DFT results

According to PET-OMAD-S (machine-learned potential), PdS [P4₂/mmc] has a Hill-averaged shear modulus G_H of 17.87 GPa, a VRH-averaged elastic modulus E of 50.75 GPa, a single-crystal elastic constant C11 of 137.1 GPa, a single-crystal elastic constant C12 of 53.92 GPa, a single-crystal elastic constant C13 of 112.7 GPa and a single-crystal elastic constant C33 of 227.9 GPa.
According to vdW-DF3-opt2, BaInAl [I4/mmm] has an electronic DOS in a window of about ±0.2 eV centered on the Fermi energy of 0.596 states/eV per atom, a Hill-averaged shear modulus G_H of 18.41 GPa, a VRH-averaged elastic modulus E of 45.43 GPa, a single-crystal elastic constant C11 of 48.75 GPa, a single-crystal elastic constant C12 of 24.13 GPa and a single-crystal elastic constant C13 of 13.86 GPa.
According to GGA-PBEsol, W₂IrPt [I4/mmm] (remark: without LO-TO splitting) has a maximum zone-center phonon frequency (no LO-TO splitting) of 198 cm⁻¹.
According to HSE, In₂PBi [I4̄2d] (on the lattice of In2AsBi) has a calculated band gap E_g of 0.00 eV.
At the r²SCAN level, Cu₅AuAs₂ [I4/mmm] shows a calculated band gap E_g of 0.96 eV.
At the HLE17 level, ordered Cs₀.₅K₀.₅Se₀.₅S₀.₅ [P3m1] shows a conduction-band effective mass of 0.59 m₀.
At the GGA-PBEsol level, AuGaTe₂ [I4̄2d] (+1.2% uniaxial strain along [110]) shows an average Poisson strain of -0.396 %.
At the GGA-PBEsol level, Ag₁₀PtAu [Fmmm] shows an electronic DOS in a window of about ±0.4 eV centered on the Fermi energy of 0.279 states/eV per atom, a Hill-averaged shear modulus G_H of 39.62 GPa, a VRH-averaged elastic modulus E of 108.3 GPa, a maximum zone-centre phonon frequency ω_max of the modelled cell of 179.4 cm⁻¹, an E_mix (ref. Ag₅Pt and Ag₅Au, both Pmmm) of -2.217 meV/atom and a Hill-averaged Poisson ratio of 0.366.
According to GGA-PBEsol, Fe₄Ir [I4/m] (+2% uniaxial strain along [110]) has an electronic DOS in a window of about ±0.2 eV centered on the Fermi energy of 0.954 states/eV per atom, a spin polarisation near the Fermi level of 3.54 %, a max. atomic spin moment m_s of 2.483 Bohr magnetons, a strain energy E_s of 2.756 meV/atom and a uniaxial tensile stress (negative in compression) of 3.675 GPa.
According to BEEF-vdW, MnGaP₂O₈ [C2] (on the lattice of AlGaP2O8) (remark: doubtful: the gap is so narrow that the bands may be crossed or inverted) has a calculated band gap E_g of 0.04 eV.
At the PET-OMat-S (machine-learned potential) level, Hf₂InN [R3m] (remark: without LO-TO splitting) shows a maximum zone-center phonon frequency (no LO-TO splitting) of 503 cm⁻¹.
According to rMS-RPBEl, AgAuCuZn [Pmmm] has a mean atomic volume of 14.9 Å³/atom.
According to r²SCAN, LiSnBr₃ [P2₁/m] (+1.12% shear strain between [100] and [010]) has a calculated direct band gap of 3.056 eV.
According to HSE, TiW₃ [Immm] has a calculated band gap E_g of 0.00 eV.
According to HSE, ordered MgS₀.₈Te₀.₂ [R3m] has a calculated band gap E_g of 2.11 eV.
At the GGA-PBEsol level, HfTa₃Rh₄ [Cm] (+1.6% biaxial strain in the (001) plane) (remark: without LO-TO splitting) shows a maximum zone-center phonon frequency (no LO-TO splitting) of 205 cm⁻¹.
According to r²SCAN, BeZnSi₂As₄ [I4̄] has a mean atomic volume of 20.2 Å³/atom.
According to r2SCAN+D3(BJ), ZnAsS₃ [C2/m] (+1% biaxial strain in the (001) plane) (remark: without LO-TO splitting) has a maximum zone-center phonon frequency (no LO-TO splitting) of 419 cm⁻¹.
According to r²SCAN, TaIrNi [P6₃/mmc] has an electronic DOS in a window of about ±0.2 eV centered on the Fermi energy of 0.252 states/eV per atom, a direction-averaged Drude plasma frequency of 2.977 eV, a Drude ħω_p (ab-plane component) of 2.527 eV, a Drude plasma frequency for light polarized along c of 3.717 eV, a direction-averaged ρλ of 26.94 10⁻¹⁶ Ω m² and a basal-plane ρλ of 38.52 10⁻¹⁶ Ω m².
At the HSE level, MgPb2Sn3Te6 [C2/m] (remark: doubtful: it includes the strain energy of another functional's geometry) shows a formation energy per atom of -0.43 eV/atom.
At the LDA level, antiperovskite Ba3SnO [Pm-3m] shows a mean atomic volume of 30.7 Å³/atom. In experiments on it, the volume is 32.34 Å³/atom (diffraction).
According to r²SCAN, MgInF₆ [Fm3̄m] has a lowest optical-branch frequency at the BZ center (negative for an imaginary mode) of 26.70 cm⁻¹.
At the r²SCAN level, TaV3In2C2 [P3m1] shows a volumetric mass density of 8.796 g/cm³, a mean nearest-neighbour distance of 2.270 Å, a cell length a of 3.055 Å, a lattice parameter c of 13.72 Å and an average nearest-neighbor distance at the 3-coordinate Ta site of 2.171 Å.
At the PET-MAD-S 1.6 (machine-learned potential) level, ordered Zn₀.₅Hg₀.₅Se [Cm] shows a Debye temperature from elastic constants of 196.8 K.